{"compound": "Ta₅Nb₅Mn₂", "space_group": "Pmmm, #47", "system": "1 + 1 superlattice", "method": "DFT (r2SCAN)", "volume [A^3/atom]": 17}
{"compound": "NbMoS₄", "space_group": "R3m, #160", "system": "1 + 1 superlattice", "method": "r2SCAN+rVV10", "density of states within about 0.4 eV of the Fermi energy [states/eV per atom]": 0.367}
{"compound": "Y₂SeSF₂", "space_group": "P2/c, #13", "system": "2 + 2 superlattice", "method": "DFT (PBEsol)", "volume [A^3/atom]": 20}
{"compound": "TiWRu₆Al₄", "space_group": "Pmma, #51", "system": "2 + 2 superlattice", "method": "DFT (r2SCAN)", "calculated density [g/cm³]": 9.492, "mean NN distance [angstrom]": 2.585, "unit cell dimension a [angstrom]": 4.279, "cell length b [angstrom]": 3.042, "c lattice constant [angstrom]": 25.43, "mean Ti–neighbor distance (8 nearest neighbors) [angstrom]": 2.631}
{"compound": "Ni2In3", "space_group": "P-3m1", "experiment": "formation enthalpy = -103.6 kJ/mol (298.15 K, experimental value quoted from Schmid)", "method": "hybrid DFT (HSE06)", "formation energy per atom [eV/atom]": -0.3}
{"compound": "Sc₂Hf₄AsP", "space_group": "C2/m, #12", "system": "2 + 2 superlattice", "method": "DFT (PBEsol)", "density of states within about 0.4 eV of the Fermi energy [states/eV per atom]": 0.801}
{"compound": "CsRb2Au3As2", "space_group": "R-3m", "method": "SCAN0", "theoretical electronic band gap [eV]": 2.6}
{"compound": "MnCo2Sn", "space_group": "P4/mmm", "experiment": "MnCo2Sn (Fm-3m): saturation moment per atom = 1.27 μB", "method": "r2SCAN+SOC", "magnetic moment [Bohr magnetons per atom]": 1.3}